First-principles data

When Sc3AsSe (R3m) is calculated with r2SCAN (remark: the magnetic order is undecided), the largest atomic magnetic moment is 0.35 Bohr magnetons, the magnetisation μ<sub>0M</sub> is 0.14 T, the abs((N_↑ − N_↓)/(N_↑ + N_↓)) at E<sub>F</sub> is 15 % and the E(lowest non-FM order) − E(FM) is 1 meV per magnetic atom.

When AsTe<sub>2</sub> (#14) is calculated with r2SCAN+rVV10, the crystallographic density D<sub>x</sub> is 5.90 g/cc, the decomposition energy ΔE<sub>d</sub> (compound minus competing phases) is 51 meV atom⁻¹, the cohesive energy (E<sub>coh</sub>) is 2.64 eV atom⁻¹ and the density of states at the Fermi energy is 0.08 per eV per atom.

When Mn5Ni2Bi4 (F-43m) is calculated with phonons alone in PBEsol, with the spins held in order, at 300 K (remark: relaxed again to a volume 8% smaller than its try's), the phonon-limited electrical resistivity at 300 K is 111.32 micro-ohm cm and the electron mean free path due to electron-phonon scattering at 300 K is 4.1 nm.

When Ag<sub>2</sub>Hg<sub>2</sub>CdTe<sub>4</sub> (#121) is calculated with r2SCAN+rVV10, the heat of formation is -0.1 eV atom⁻¹.

When Ti<sub>4</sub>N<sub>3</sub> (#65) is calculated with isotropic Eliashberg theory in PBEsol, the isotropic Migdal–Eliashberg critical temperature is 0.7 K.

We ran r2SCAN on LaGaN<sub>2</sub> (#33) and found that its hydrostatic piezoelectric coefficient d<sub>h</sub> is 2.4 pC/N, its minimum principal piezoelectric strain coefficient for a field along the polar axis is -12.9 pC/N, its maximum shear piezoelectric coefficient is 22.7 pC/N and its maximum thickness-shear mode (TSM) coupling k² is 9.4 %.

In experiments on TiO2 (anatase, I41/amd), the band gap is 3.2 eV. We ran HSE06 on baddeleyite-type TiO2 (P21/c) and found that its calculated band-gap energy is 3.8 eV.

We ran Meep, on r2SCAN with the gap of HSE06 on Sc<sub>3</sub>Pt<sub>2</sub>AuSnSb<sub>2</sub> (#156) and found that its WGP extinction ratio at 365 nm is 35.8 dB and its optical transmission through the wire-grid polarizer (WGP) at 365 nm is 64 %.

We ran derived from AMSET without the carriers' screening of phonons (r2SCAN's bands fitted to HSE06's, with spin-orbit coupling), and from the phonons' Boltzmann equation (r2SCAN) on skutterudite Ge<sub>3</sub>Ir<sub>2</sub>Se<sub>3</sub> and found that its peak n-type ZT at 300 K with the calculated lattice thermal conductivity is 0.05.

We ran HSE06 on realgar (As4S4) (P21/c) and found that its calculated lowest direct bandgap is 2.48 eV.

When ScCuAu (#63) is calculated with BEEF-vdW, the volume per atom is 18 Å^3/atom.

When Al<sub>4</sub>BiSb<sub>3</sub> (#160) is calculated with r2SCAN, the calculated band-gap energy is 1.2 eV.

We ran r2SCAN+rVV10, from the optical spectrum on Ca<sub>2</sub>ThN<sub>2</sub> (#166) and found that its plasma frequency of the conduction electrons is 2.86 eV.

We ran r2SCAN on Zn2GaAl3 (P-3m1) and found that its crystallographic density D<sub>x</sub> is 4.96 g/cc, its decomposition energy ΔE<sub>d</sub> (compound minus competing phases) is 46 meV atom⁻¹, its cohesive energy (E<sub>coh</sub>) is 2.71 eV atom⁻¹ and its density of states at the Fermi energy is 0.36 per eV per atom.

When YSc<sub>2</sub>Ti<sub>3</sub>B<sub>12</sub> (#191) (substrate: SiC(0001)) is calculated with r2SCAN, the ε<sub>misfit</sub> on 4H-SiC(0001) (best simple lattice match) is 0.5 %, the lattice mismatch strain on 4H-SiC(0001) (best symmetry-preserving match) is 0.5 %, the lattice mismatch strain on 4H-SiC(0001) (best simple match that preserves symmetry) is 0.5 % and the MCIA on 4H-SiC(0001) (mismatch ≤ 2%) is 8 Å².

When MgAlBO4 (Imma) is calculated with r2SCAN, the heat of formation is -2.7 eV atom⁻¹.

We ran r2SCAN on LiIn<sub>2</sub>AsSe<sub>2</sub> (#119) and found that its heat of formation is -0.8 eV atom⁻¹.

We ran r2SCAN on MgMnPt (#129) and found that its magnetization M is 0.0 μ_B/atom.

In experiments on YSn2 (Cmcm), the formation enthalpy is -194.5 kJ/mol (direct isoperibol calorimetry). We ran vdW-DF-cx on YSn<sub>2</sub> (#63) and found that its heat of formation is -0.7 eV atom⁻¹.

We ran r2SCAN+U on Cs<sub>4</sub>KNiO<sub>4</sub> (#14) and found that its B<sub>0</sub> is 20 GPa.

When Bi<sub>3</sub>InTe<sub>4</sub> (#6) is calculated with r2SCAN+rVV10, the volume per atom is 34 Å^3/atom.

We ran r2SCAN with the gap of HSE06, with independent particles on K<sub>2</sub>TlY<sub>2</sub>ScS<sub>6</sub> (#12) (gap: HSE06, wavelength: 193, period: 100, width: 30, height: 150) and found that its 193 nm refractive index (RI) of the film is 1.94 and its k (film, λ = 193 nm) is 1.57.

We ran r2SCAN on Y<sub>3</sub>O<sub>4</sub>Br (#63) (temperature: 300) and found that its κ<sub>L</sub> along the highest-κ direction at 300 K (r2SCAN, BTE) is 7.49 W m⁻¹ K⁻¹, its Tr(κ<sub>L</sub>)/3 of the isotopically pure material at 300 K (BTE, r2SCAN functional) is 5.94 W m⁻¹ K⁻¹, its four-phonon contribution to the total scattering rate of heat-carrying phonons at 300 K (BTE, r2SCAN) is 6.0 %, its phonon mean free path at which the normalized cumulative κ<sub>L</sub> reaches 0.5 (BTE with r2SCAN, T = 300 K) is 34.4 nm, its BTE-calculated LTC along the a axis at 300 K using r2SCAN is 7.49 W m⁻¹ K⁻¹ and its r2SCAN lattice thermal conductivity κ<sub>L</sub> in the b direction at 300 K from the phonon Boltzmann equation is 5.07 W m⁻¹ K⁻¹.

When Cd2Nb2O7 (Fd-3m) is measured, the volume is 12.67 Å³/atom (diffraction). We ran r2SCAN on Cd<sub>2</sub>Nb<sub>2</sub>O<sub>7</sub> (#227) and found that its volume per atom is 13 Å^3/atom.